{"formula": "triclinic Na2CuSi4O10", "sg": "P-1, No. 2", "xc": "HSE06 hybrid DFT", "highest Cu on-site moment magnitude within atom-centered spheres [Bohr magnetons]": 0.78}
{"formula": "trigonal rubidium strontium vanadium chloride (RbSrVCl6)", "sg": "P312, No. 149", "xc": "HSE06 hybrid DFT", "highest V on-site moment magnitude within atom-centered spheres [Bohr magnetons]": 1.76}
{"formula": "trigonal TlCuIO6", "sg": "P312, No. 149", "xc": "HSE06 hybrid DFT", "highest Cu on-site moment magnitude within atom-centered spheres [Bohr magnetons]": 0.77}
{"formula": "orthorhombic zinc manganese oxide (ZnMnO3)", "sg": "Pnma, No. 62", "xc": "HSE06 hybrid DFT", "highest Mn on-site moment magnitude within atom-centered spheres [Bohr magnetons]": 2.60}
{"formula": "tetragonal copper palladium tin sulfide (Cu2PdSnS4)", "sg": "I-42m, No. 121", "xc": "HSE06 hybrid DFT", "highest Pd on-site moment magnitude within atom-centered spheres [Bohr magnetons]": 0.74, "highest S on-site moment magnitude within atom-centered spheres [Bohr magnetons]": 0.14, "highest Cu on-site moment magnitude within atom-centered spheres [Bohr magnetons]": 0.13}
{"formula": "trigonal lanthanum nickel iridium oxide (LaNiIrO6)", "sg": "P312, No. 149", "xc": "HSE06 hybrid DFT", "highest Ir on-site moment magnitude within atom-centered spheres [Bohr magnetons]": 1.17, "highest Ni on-site moment magnitude within atom-centered spheres [Bohr magnetons]": 0.92, "highest O on-site moment magnitude within atom-centered spheres [Bohr magnetons]": 0.22}
{"formula": "monoclinic rubidium manganese protactinium oxide (RbMnPaO5)", "sg": "Cc, No. 9", "xc": "HSE06 hybrid DFT", "highest Mn on-site moment magnitude within atom-centered spheres [Bohr magnetons]": 2.40}
{"formula": "monoclinic barium indium aluminum oxide (Ba3InAl2O8)", "sg": "C2/m, No. 12", "xc": "HSE06 hybrid DFT", "highest O on-site moment magnitude within atom-centered spheres [Bohr magnetons]": 0.42}
{"formula": "triclinic Cu3(PO4)2", "sg": "P-1, No. 2", "xc": "HSE06 hybrid DFT", "highest Cu on-site moment magnitude within atom-centered spheres [Bohr magnetons]": 0.79, "lab value": "ordered moment = 0.68 μB (for Cu)"}
{"formula": "monoclinic barium terbium tungsten oxide (Ba2TbWO6)", "sg": "C2/m, No. 12", "xc": "HSE06 hybrid DFT", "remark": "4f moments left out", "highest W on-site moment magnitude within atom-centered spheres [Bohr magnetons]": 0.40}
{"formula": "orthorhombic potassium cobalt fluoride (K2CoF5)", "sg": "Pmmm, No. 47", "xc": "HSE06 hybrid DFT", "highest Co on-site moment magnitude within atom-centered spheres [Bohr magnetons]": 3.17, "highest F on-site moment magnitude within atom-centered spheres [Bohr magnetons]": 0.12}
{"formula": "CuV2O6", "sg": "C2/c", "xc": "HSE06 hybrid DFT", "highest Cu on-site moment magnitude within atom-centered spheres [Bohr magnetons]": 0.76, "lab value": "CuV2O6 (triclinic, P-1): ordered moment = 0.7 μB (for Cu, 0 K, powder neutron diffraction with NMR extrapolation)"}
{"formula": "Cs2NaVBr6", "sg": "Fm-3m", "xc": "HSE06 hybrid DFT", "highest V on-site moment magnitude within atom-centered spheres [Bohr magnetons]": 1.84}
{"formula": "tetragonal Rb5PtO2Se", "sg": "P4/mmm, No. 123", "xc": "HSE06 hybrid DFT", "highest Pt on-site moment magnitude within atom-centered spheres [Bohr magnetons]": 0.43, "highest O on-site moment magnitude within atom-centered spheres [Bohr magnetons]": 0.20}
{"formula": "triclinic potassium thallium titanium bromide (K2TlTiBr6)", "sg": "P-1, No. 2", "xc": "HSE06 hybrid DFT", "highest Ti on-site moment magnitude within atom-centered spheres [Bohr magnetons]": 0.87}
{"formula": "rhombohedral tantalum niobium selenide (Ta4NbSe10)", "sg": "R3m, No. 160", "xc": "HSE06 hybrid DFT", "highest Nb on-site moment magnitude within atom-centered spheres [Bohr magnetons]": 0.60, "highest Ta on-site moment magnitude within atom-centered spheres [Bohr magnetons]": 0.46}